DFT results

Ga5N3O3 (Pmm2, No. 25) (lattice fixed to that of Al5N3O3) was studied in r2SCAN, where its electron effective mass equals 0.26 m_e.
15R-ZnS (R3m) was studied in PBEsol, where its volume equals 19 Å³/atom. When ZnS (R3m) is measured, the volume is 19.85 Å³/atom (15-layer polytype, diffraction).